Calculated properties

[r2SCAN+U] RuNiSbO6 [No. 113]: largest atom-resolved magnetic moment = 1.67 Bohr magnetons, magnetization = 0.00 T, magnitude of the spin polarisation P at the Fermi energy = 0.0 %, energy of the lowest non-ferromagnetic order relative to the ferromagnetic state = -39 meV per magnetic atom
[PBE] Ta2Hf2Co2O11 [No. 2]: largest atom-resolved magnetic moment = 2.35 Bohr magnetons, magnetization = 0.00 T, energy of the lowest non-ferromagnetic order relative to the ferromagnetic state = -37 meV per magnetic atom
[r²SCAN] OsRuLi4O7 [No. 1]: largest atom-resolved magnetic moment = 1.25 Bohr magnetons, magnetization = 0.00 T
[r²SCAN] Ru2MnSb [Fm-3m]: largest atom-resolved magnetic moment = 3.85 Bohr magnetons, magnetization = 0.00 T, magnitude of the spin polarisation P at the Fermi energy = 0.0 %, energy of the lowest non-ferromagnetic order relative to the ferromagnetic state = -13 meV per magnetic atom; vs measured: ordered moment 4.4 μB (for Mn, neutron diffraction)